First-principles data

compound	symmetry	case	functional	result	measured
Zr2Co2Ag	Immm	-0.75% biaxial strain in the (001) plane	r2SCAN	a-axis length 4.230 angstrom; unit cell dimension b 5.238 angstrom; unit cell dimension c 7.418 angstrom; mass per unit volume 8.249 g/cm^3; ⟨dNN⟩ 2.445 angstrom; minimum first-shell coordination distance d_min of Ag 2.611 angstrom	-
rhombohedral ordered In0.5Al0.5N	R-3m, no. 166	at 3 gigapascals	r2SCAN	a-axis length 3.062 angstrom; unit cell dimension c 15.22 angstrom; mass per unit volume 6.842 g/cm^3; ⟨dNN⟩ 2.131 angstrom; minimum first-shell coordination distance d_min of Al 2.082 angstrom; distance from Al to its farthest first-shell neighbor 2.082 angstrom	-
tetragonal LiMg2AlTe4	I-42m, no. 121	at 1.5 gigapascals	PBEsol	a-axis length 6.302 angstrom; unit cell dimension c 12.16 angstrom; mass per unit volume 4.078 g/cm^3; ⟨dNN⟩ 2.650 angstrom; average of the 4 shortest interatomic distances from the Li site 2.695 angstrom	-
orthorhombic ordered Hg0.25Zn0.75S0.5Se0.5	Cmm2, no. 35	-	HSE06	a-axis length 8.020 angstrom; unit cell dimension b 8.052 angstrom; unit cell dimension c 5.682 angstrom; mass per unit volume 5.601 g/cm^3; ⟨dNN⟩ 2.420 angstrom; average bond length from Zn to its 4 closest atoms 2.423 angstrom	-
trigonal Li3TbBi2	P-3m1, no. 164	-	PBEsol	a-axis length 4.625 angstrom; unit cell dimension c 7.201 angstrom; mass per unit volume 7.441 g/cm^3; ⟨dNN⟩ 2.862 angstrom	a = 4.617, c = 7.309 Å (200 K, diffraction)
InMoO4F	C2/m	at 1.5 GPa	r2SCAN	a-axis length 8.925 angstrom; unit cell dimension b 7.085 angstrom; unit cell dimension c 7.528 angstrom; mass per unit volume 4.458 g/cm^3; ⟨dNN⟩ 1.856 angstrom; minimum first-shell coordination distance d_min of Mo 1.758 angstrom	-
In2Ga3N5	I-4m2	at 2 GPa	r2SCAN	a-axis length 3.295 angstrom; unit cell dimension c 23.58 angstrom; mass per unit volume 6.602 g/cm^3; ⟨dNN⟩ 2.010 angstrom; average of the 4 shortest interatomic distances from the Ga site 1.963 angstrom	-
tetragonal Ti6Ga2N	I4/mmm, no. 139	-	PBEsol	a-axis length 5.751 angstrom; unit cell dimension c 7.869 angstrom; mass per unit volume 5.623 g/cm^3; ⟨dNN⟩ 2.227 angstrom	-
rhombohedral VW2N3	R32, no. 155	-	r2SCAN	a-axis length 4.893 angstrom; unit cell dimension c 8.370 angstrom; mass per unit volume 13.22 g/cm^3; ⟨dNN⟩ 2.133 angstrom	-
trigonal Ni2AuSn2	P3m1, no. 156	at 9 gigapascals	r2SCAN	a-axis length 4.202 angstrom; unit cell dimension c 5.210 angstrom; mass per unit volume 11.50 g/cm^3; ⟨dNN⟩ 2.530 angstrom; minimum first-shell coordination distance d_min of Ni 2.455 angstrom; distance from Ni to its farthest first-shell neighbor 2.760 angstrom	-
monoclinic SnSi2	P2/m, no. 10	-	r2SCAN	a-axis length 7.135 angstrom; unit cell dimension b 4.119 angstrom; unit cell dimension c 10.06 angstrom; mass per unit volume 3.929 g/cm^3; ⟨dNN⟩ 2.442 angstrom; β angle of the conventional unit cell 90.73 °	-
trigonal ordered Sn0.5Ge0.5	P3m1, no. 156	-	r2SCAN	a-axis length 4.337 angstrom; unit cell dimension c 10.70 angstrom; mass per unit volume 5.467 g/cm^3; ⟨dNN⟩ 2.633 angstrom	-
Ga2NAs	P3m1	-1% biaxial strain in the (0001) plane	r2SCAN	a-axis length 3.548 angstrom; unit cell dimension c 6.029 angstrom; mass per unit volume 5.769 g/cm^3; ⟨dNN⟩ 2.085 angstrom; minimum first-shell coordination distance d_min of As 2.326 angstrom; distance from As to its farthest first-shell neighbor 2.452 angstrom	-
ε-InSe	P-6m2, no. 187	-3% uniaxial strain parallel to [0001]	HSE06+D3	a-axis length 4.042 angstrom; unit cell dimension c 16.61 angstrom; mass per unit volume 5.478 g/cm^3; ⟨dNN⟩ 2.639 angstrom; minimum first-shell coordination distance d_min of Se 2.639 angstrom; distance from Se to its farthest first-shell neighbor 2.639 angstrom	unstrained InSe (P-6m2): a = 4.005, c = 16.64 Å (X-ray diffraction); unstrained InSe (phase not stated): density 5.55 g/cm³
orthorhombic GaO	Immm, no. 71	at 4 gigapascals	r2SCAN	a-axis length 3.232 angstrom; unit cell dimension b 3.951 angstrom; unit cell dimension c 8.138 angstrom; mass per unit volume 5.479 g/cm^3; ⟨dNN⟩ 1.940 angstrom; minimum first-shell coordination distance d_min of O 1.940 angstrom	-
zinc blende BeSe	-	-	r2SCAN	a-axis length 5.167 angstrom; mass per unit volume 4.236 g/cm^3; ⟨dNN⟩ 2.237 angstrom; minimum first-shell coordination distance d_min of Be 2.237 angstrom; distance from Be to its farthest first-shell neighbor 2.237 angstrom	a = 5.139 Å (sphalerite, 298 K), density 4.315 g/cm³ (sphalerite)
Ca3SeC3	P-6m2	-0.75% uniaxial strain along [0001]	HSE06	a-axis length 4.082 angstrom; unit cell dimension c 9.172 angstrom; mass per unit volume 2.951 g/cm^3; ⟨dNN⟩ 2.121 angstrom; minimum first-shell coordination distance d_min of Se 2.958 angstrom; distance from Se to its farthest first-shell neighbor 2.958 angstrom	-
tetragonal ordered Cs0.5Rb0.5BrF	I4mm, no. 107	at 2 gigapascals	r2SCAN	a-axis length 4.045 angstrom; unit cell dimension c 19.60 angstrom; mass per unit volume 4.309 g/cm^3; ⟨dNN⟩ 2.543 angstrom; minimum first-shell coordination distance d_min of Br 2.339 angstrom; distance from Br to its farthest first-shell neighbor 2.638 angstrom	-
chalcopyrite CuAlTe2	-	at 0.5 gigapascals	PBEsol	a-axis length 5.981 angstrom; unit cell dimension c 11.91 angstrom; mass per unit volume 5.388 g/cm^3; ⟨dNN⟩ 2.565 angstrom; minimum first-shell coordination distance d_min of Te 2.544 angstrom; distance from Te to its farthest first-shell neighbor 2.631 angstrom	CuAlTe2 (chalcopyrite, I-42d) at ambient pressure: a = 5.96, c = 11.77 Å (298 K), density 5.5 g/cm³
rhombohedral ordered HgS0.2Se0.8	R3m, no. 160	-	r2SCAN	a-axis length 4.336 angstrom; unit cell dimension c 53.13 angstrom; mass per unit volume 7.781 g/cm^3; ⟨dNN⟩ 2.643 angstrom	-
h-MgO	P63/mmc	at 8 GPa	r2SCAN	a-axis length 3.418 angstrom; unit cell dimension c 4.110 angstrom; mass per unit volume 3.219 g/cm^3; ⟨dNN⟩ 1.973 angstrom; minimum first-shell coordination distance d_min of O 1.973 angstrom; distance from O to its farthest first-shell neighbor 2.055 angstrom	MgO (periclase, Fm-3m) at ambient pressure: density 3.5 g/cm³
magnetite (Fe3O4)	Fd-3m	at 10 GPa	r2SCAN	a-axis length 8.323 angstrom; mass per unit volume 5.334 g/cm^3; ⟨dNN⟩ 1.931 angstrom; minimum first-shell coordination distance d_min of O 1.891 angstrom; distance from O to its farthest first-shell neighbor 2.031 angstrom; ΔV/V0 -4.455 %	Fe3O4 (cubic, Fd-3m) at ambient pressure: density 5180 kg/m³, or 5.18 g/cm³ (293 K); Fe3O4 (magnetite (spinel), Fd-3m) at ambient pressure: a = 8.397 Å
monoclinic CaAl2O4	P2_1/m, no. 11	-	r2SCAN	a-axis length 5.560 angstrom; unit cell dimension b 3.762 angstrom; unit cell dimension c 7.052 angstrom; mass per unit volume 3.631 g/cm^3; ⟨dNN⟩ 1.945 angstrom; β angle of the conventional unit cell 101.4 °	a = 5.556, b = 3.763, c = 7.056 Å (on the paper's own axes); CaAl2O4 (monoclinic, P21/c): density 2982 kg/m³
tetragonal MgAlGaSnAs4	I-4, no. 82	-	HSE06	a-axis length 5.855 angstrom; unit cell dimension c 11.75 angstrom; mass per unit volume 4.448 g/cm^3; ⟨dNN⟩ 2.510 angstrom; minimum first-shell coordination distance d_min of Sn 2.606 angstrom; distance from Sn to its farthest first-shell neighbor 2.606 angstrom	-